Formula & Space group & System & measured & Theory & Remark & Result \\
\hline
VGeW & I4mm & - & - & SevenNet-l3i5 (machine-learned potential) & - & volume 14.6 Å³ per atom \\
Hf3STe5 & R3 & - & - & optB88-vdW & doubtful: it includes the strain energy of another functional's geometry & formation energy -0.99 eV/atom \\
LiCdAlS3 & Cm & - & - & SevenNet-0 (machine-learned potential) & - & G_VRH 19.32 GPa; Hill-averaged Young's modulus 49.95 GPa; Poisson's ratio (Voigt–Reuss–Hill average) 0.293; longitudinal wave velocity of the polycrystalline aggregate 4.631 km/s; transverse acoustic velocity vT in polycrystalline form 2.508 km/s; Debye temperature from elastic constants 298.0 K \\
SrLa3Al8 & P3m1 & - & - & r2SCAN+SOC & - & formation energy -0.45 eV/atom \\
MgPSe3 & R-3 & - & - & r2SCAN+D3(BJ) & - & calculated band gap 2.47 eV \\
AlAsO4 & Cmmm & - & AlAsO4 (P3121): formation enthalpy = -1431.1 kJ/mol, or -2.4721 eV/atom (298.15 K) & LAK & - & formation energy -2.23 eV/atom \\
hexagonal diamond Si & P63/mmc & -1% biaxial strain in the (11-20) plane & unstrained Si (Fd-3m): volume = 20.02 Å³/atom (298 K, diffraction) & DFT-LDA & - & volume 19.5 Å³ per atom \\
Ag2GeSeTe2 & Cmc21 & - & - & DFT (PBEsol) & - & lowest Γ-point phonon frequency excluding acoustic modes (imaginary reported as negative) 21.19 cm-1; Tr(κL)/3 at 300 K 0.668 W m⁻¹ K⁻¹; average lattice thermal conductivity of the isotopically pure crystal at 300 K 0.671 W m⁻¹ K⁻¹ \\
Cu2SnTe3 & Imm2 & -0.8% isotropic strain within the (001) plane & - & HSE12s & doubtful & calculated band gap 0.35 eV \\
ZrTaTi2Ge2 & P4mm & - & - & HSE06 hybrid DFT & - & volume 17.0 Å³ per atom \\
Al5As2P3 & R3m & - & - & GFN1-xTB (tight binding) & - & volume 21.5 Å³ per atom \\
2H-YCuO2 & P63/mmc & -1% isotropic strain within the (0001) plane & - & r2SCAN+rVV10 & - & volume 15.0 Å³ per atom \\
ScNb2Al4 & I4/mmm & - & - & MS2 & - & formation energy -0.42 eV/atom \\
SrAg5 & P6/mmm & -1.5% biaxial strain in the (11-20) plane & unstrained SrAg5 (hexagonal, P6/mmm): a = 5.67, c = 4.62 Å (x-ray diffraction), density = 8.16 g/cm³ & r2SCAN meta-GGA & - & unit-cell edge length a 5.652 Å; lattice parameter c 4.558 Å; crystal density 8.121 g/cc; mean nearest-neighbour (NN) spacing 2.876 Å; smallest first-neighbour distance of silver 2.792 Å; longest center-to-vertex distance in the Ag coordination polyhedron 2.898 Å \\
AgCu5 & R32 & - & - & r2SCAN meta-GGA & - & ρλ along the c-axis 8.680 10⁻¹⁶ Ω m² \\
KAlO2 & P63/mmc & - & KAlO2 (Pbca): formation enthalpy = -1141 kJ/mol, or -2.956 eV/atom (298 K) & SevenNet-l3i5 (machine-learned potential) & - & formation energy -2.34 eV/atom \\